Calculations on Sn2Pb3Si3 [P3m1] with LDA+SOC yield an electronic density of states near the Fermi level (within about 0.2 eV) of 0.168 states/eV per atom.
With GGA-PBE, we obtain for ScP [P6_3/mmc] (remark: doubtful) an electronic density of states near the Fermi level (within about 0.2 eV) of 0.070 states/eV per atom.
Calculations on ZrNbS3Te [P3m1] with LDA yield an electronic density of states near the Fermi level (within about 0.2 eV) of 0.757 states/eV per atom.
With rev-vdW-DF2, we obtain for W2O5 [Cmmm] (under biaxial strain of +0.5% in the (001) plane) an electronic density of states near the Fermi level (within about 0.2 eV) of 0.268 states/eV per atom, an elastic strain energy of 0.924 meV/atom and a half-trace of the in-plane stress tensor (compression negative) of 2.591 GPa.
Calculations on Ru3Ni [Immm] (at 4.5 GPa) with GGA-PBE yield an electronic density of states near the Fermi level (within about 0.2 eV) of 1.085 states/eV per atom and a Fermi-surface average of vF of 3.530 10⁵ m/s.
Calculations on cubic SrVO3 with PW91 yield an electronic density of states near the Fermi level (within about 0.2 eV) of 0.317 states/eV per atom and a largest on-site spin moment of 0.000 μB.
With LDA, we obtain for Sr2MgIrO6 [Fm-3m] an electronic density of states near the Fermi level (within about 0.2 eV) of 0.618 states/eV per atom.
Calculations on CoPt2Si6 [I4/mmm] with GGA-PBEsol yield an electronic density of states near the Fermi level (within about 0.2 eV) of 0.167 states/eV per atom.
With GGA-PBEsol, we obtain for AlB2-type CrB2 [P6/mmm] (remark: not the ground state) an electronic density of states near the Fermi level (within about 0.2 eV) of 0.834 states/eV per atom, a Fermi-surface average of vF of 2.820 10⁵ m/s, a spin polarization near EF of 51.89 % and a largest on-site spin moment of 0.430 μB. As measured, it has an ordered moment of 0.5 μB (hexagonal C32 (AlB2-type), single crystal, for Cr, neutron scattering).
With GGA-PBE, we obtain for MoGaAs [I4mm] (under biaxial strain of +1.6% in the (110) plane) an electronic density of states near the Fermi level (within about 0.2 eV) of 0.234 states/eV per atom and a Fermi-surface average of vF of 3.569 10⁵ m/s.
Calculations on Pt6GaSb [P4/mmm] with PW91 yield an electronic density of states near the Fermi level (within about 0.2 eV) of 0.403 states/eV per atom.
Calculations on Mo2AlN3 [P-3m1] (at 1.5 GPa) with GGA-PBE yield an electronic density of states near the Fermi level (within about 0.2 eV) of 0.391 states/eV per atom.
With LDA, we obtain for LaScN2 [P4/mmm] (remark: doubtful) an electronic density of states near the Fermi level (within about 0.2 eV) of 0.170 states/eV per atom.
Calculations on LaAlGe [P-6m2] with GGA-PBE (remark: doubtful) yield an electronic density of states near the Fermi level (within about 0.2 eV) of 0.223 states/eV per atom.
With GGA-PBEsol, we obtain for TiTaCo2 [P4/mmm] an electronic density of states near the Fermi level (within about 0.2 eV) of 0.862 states/eV per atom and a Fermi-surface average of vF of 2.672 10⁵ m/s.
Calculations on Nb6AlAs [Pm-3] with LDA yield an electronic density of states near the Fermi level (within about 0.2 eV) of 1.188 states/eV per atom.
With GGA-PBE, we obtain for Y2MoN2O2 [P-6m2] (at 2.5 GPa) an electronic density of states near the Fermi level (within about 0.2 eV) of 0.236 states/eV per atom and a spin polarization near EF of -47.54 %.
With LDA+SOC, we obtain for PdAg2Cu3Sn2 [Pm] (-2.4% [100] uniaxial strain) an electronic density of states near the Fermi level (within about 0.2 eV) of 0.327 states/eV per atom.
With LDA, we obtain for In4As3N [P-43m] (lattice parameters set to In4P3N values) (remark: doubtful) an electronic density of states near the Fermi level (within about 0.2 eV) of 0.087 states/eV per atom.
Calculations on Sn2CGe [Pmm2] (at 1.5 GPa) with LDA yield an electronic density of states near the Fermi level (within about 0.2 eV) of 0.291 states/eV per atom and a Fermi-surface average of vF of 7.977 10⁵ m/s.
With r²SCAN, we obtain for WC-type MoN [P-6m2] an electronic density of states near the Fermi level (within about 0.2 eV) of 0.540 states/eV per atom and a Fermi-surface average of vF of 6.410 10⁵ m/s.
Calculations on full-Heusler Co2FeGe with GGA-PBEsol (remark: doubtful) yield an electronic density of states near the Fermi level (within about 0.2 eV) of 0.827 states/eV per atom and a spin polarization near EF of -53.29 %.
Calculations on Y2GaIn2As [Amm2] (at 1 GPa) with LDA yield an electronic density of states near the Fermi level (within about 0.2 eV) of 0.365 states/eV per atom.
Calculations on Co4HfZrSi4 [C2/m] (+0.75% uniaxial strain along [001]) with GGA-PBE yield an electronic density of states near the Fermi level (within about 0.2 eV) of 0.541 states/eV per atom, an elastic strain energy of 0.583 meV/atom and an applied uniaxial stress (σ > 0 for tension) of 1.760 GPa.